DFT results

Compound	Symmetry	Method	Cell volume per atom [Å³ per atom]	observed
tetragonal Lu₅Ta₂N₅	I4/mmm, tetragonal	r2SCAN	14.3	-
Rh2ZnGe2	P-3m1	r2SCAN	15.5	-
monoclinic SrCa₂O₃	C2/m, monoclinic	r2SCAN	14.9	-
Ti4CN3	Pm-3m	r2SCAN	9.6	-
rhombohedral Sc₂ON	R-3m, rhombohedral	r2SCAN	11.2	-
orthorhombic Ta₃Co₂Ir₉Zn₄	Cmmm, orthorhombic	r2SCAN	14.2	-
monoclinic Mg₁₇Zn₅Ga₂Se₂₄	Pm, monoclinic	HSEsol	25.1	-
K8Zr18N27	P-3m1	r2SCAN	14.6	-
trigonal SiOS₃	P3₁, trigonal	r2SCAN+rVV10	23.2	-
orthorhombic YScS₃	Pnma, orthorhombic	r2SCAN	21.3	-
monoclinic La₂Hf₃Nb₂N₇	Pm, monoclinic	r2SCAN	12.8	-
orthorhombic Cd₂(CO₃)F₂	Pbcn, orthorhombic	HSE06	11.6	-
monoclinic Sm₂HfN₃	P2₁/m, monoclinic	r2SCAN	14.3	-
tetragonal Ta₃Ru₄In₂	I4/mmm, tetragonal	r2SCAN	17.2	-
orthorhombic Ag₂GeS₃	Cmc2₁, orthorhombic	r2SCAN+rVV10	21.9	volume = 22.06 Å³/atom (diffraction)
orthorhombic Mn₃WN₄	Pmn2₁, orthorhombic	r2SCAN	12.7	-